Calculated properties

ScTi₃In₃(0001) surface [P6₃/m], 4.7-Å-thick slab by r2SCAN → mean nearest-neighbour distance 2.854 Å, extent of the slab's atomic coordinates along the surface normal 2.611 Å, shortest nearest-neighbor distance 2.686 Å
Pt3NiO8, sheet by BEEF-vdW → VBM depth below vacuum 7.5 eV
Ba₂TaNbO₆ [Fm3̄m] by SevenNet-l3i5 (machine-learned potential) → formation energy per atom -2.8 eV atom⁻¹
Pt₃SeS₃Te₂ [P3m1] by SG4 → density of states within about 0.4 eV of the Fermi energy 0.335 states/eV per atom
ordered FeSi₀.₂₅Ge₀.₇₅ [Im3̄m] by SCAN → mean atomic volume 11 Å3/atom
Mo₃S₅Te, 2D sheet by HSE06 (remark: doubtful) → VBM depth below vacuum 5.6 eV
CaTa4O11 [P6322] by r2SCAN0 → calculated max. energy gap near E_F 6.202 eV, calculated energy gap between occupied and unoccupied states 6.202 eV; vs lab value: band gap 4.4 eV (powder)
ZrScCo₄Al₂ [P4/mmm] by rev-vdW-DF2 → total magnetic moment per atom 0.2 μB per atom
Rb2TeBr3ClI2 [Cm] by PBEsol → incompressibility 11 GPa
CoCuSn4, (11-20) film, about 9 Å thick ({110} on the underlying cubic axes), with Ag for the outermost Sn by r2SCAN (remark: doubtful) → total magnetic moment per atom 0.1 μB per atom
Ba₂MgAu₆Si [R3̄m] by HISS (remark: doubtful) → density of states within about 0.2 eV of the Fermi energy 0.323 states/eV per atom
CdZn₇SeTe₇ [P1], neutral Te_{Zn} (site 6 of 7), 32-site supercell by r2SCAN → calculated max. energy gap near E_F 0.812 eV, calculated energy gap between occupied and unoccupied states 0.812 eV
Mg₄CdZn₃O₈ [Pm], neutral Vac_{Zn} (site 3 of 3), relative to the pure elements, supercell of 32 atoms by HSE06 (remark: doubtful: it includes the strain energy of another functional's geometry) → E_f 6.5 eV
Fe₄CoGa(101) surface [P4/mmm], 10.8-Å-thick slab by N12 (remark: doubtful: it includes the strain energy of another functional's geometry) → surface energy 2.4 J m-2
Sn₆SiO₈ [I4̄m2], Bi_{Sn}, sublattice concentration 1/12 by HSE06 (remark: doubtful: a hybrid seldom loses a moment, so this one has probably kept a false state from its start) → calculated max. energy gap near E_F 0.989 eV, calculated energy gap between occupied and unoccupied states 0.000 eV, net μ_spin per cell 0.000 μ_B, maximum spin magnetic moment on a single atom 0.000 μ_B
YSc₂Al₃N₆ [P3̄m1], Hf_{Sc}, sublattice concentration 1/8 by BLYP → calculated energy gap between occupied and unoccupied states 0.000 eV
TiNiCu₂ [P2₁/m] by r2SCAN → mean atomic volume 12 Å3/atom
Pt₃Se₄Te₂ [Cm], 2D sheet, 1-layer-thick film by rVV10 → calculated electronic band gap 0.9 eV
Ga₄SnSb₂Se [I4̄2m], S_{Sb}, sublattice concentration 1/8 by r2SCAN → unit-cell parameter a 6.051 Å, unit-cell parameter c 12.08 Å, average bond length at the dopant site (4 nearest neighbors) 2.525 Å, change in average atomic volume -0.864 %
RbLi₂SbBr₆(101̄0) surface [R3̄], 7.9-Å-thick slab by HISS+SOC → electron affinity χ 4.3 eV
MnGeO3 [C2/c], Sb substituting for Ge, 1 in 8 by r2SCAN (remark: not the ground state) → net μ_spin per cell 39 μ_B, maximum spin magnetic moment on a single atom 4.349 μ_B
CaPt₃B [P4mm], S_{B}, sublattice concentration 1/8 by MACE-MPA-0 (machine-learned potential) → ΔE_sub 0.6 eV
Fe4PtPd3 [Cmmm], neutral Pt vacancy, 32-atom cell, from the pure elements by r2SCAN (remark: doubtful: it includes the strain energy of another functional's geometry) → E_f 2.5 eV
NbW₃S₈ [Pm] by HSE06+D3(BJ) → calculated electronic band gap 0.0 eV
NiCuTe, (001) film, about 12 Å thick (on the ordered crystal's own axes), with Fe for the outermost Cu by r2SCAN → total magnetic moment per atom 0.6 μB per atom
MgZr₂Ir₃ [P4/mmm] by rMS-RPBEl (remark: doubtful: it includes the strain energy of another functional's geometry) → formation energy per atom -0.7 eV atom⁻¹
Ca₅Cu₂In [Fmmm] by HSE06 → density of states within about 0.4 eV of the Fermi energy 0.510 states/eV per atom
Mo₂SSeTe₂ [C2/m] by HSE06+D3 → calculated electronic band gap 0.8 eV
InSnBr₃(101̄1) surface [R3̄], 12.8-Å-thick slab by PBEsol → electron affinity χ 3.5 eV
TaPt2S3Se3 [Cm] by r2SCAN+D3(BJ) → mean layer spacing 5.726 Å
HgGeO₃ [R3̄c] by PBEsol+D3 → formation energy per atom -1.4 eV atom⁻¹
Zr6AgIn [Pm-3], Mg substituting for In, 1 in 4 by r2SCAN+D3(BJ)-ATM+SOC → density of states within about 0.4 eV of the Fermi energy 0.958 states/eV per atom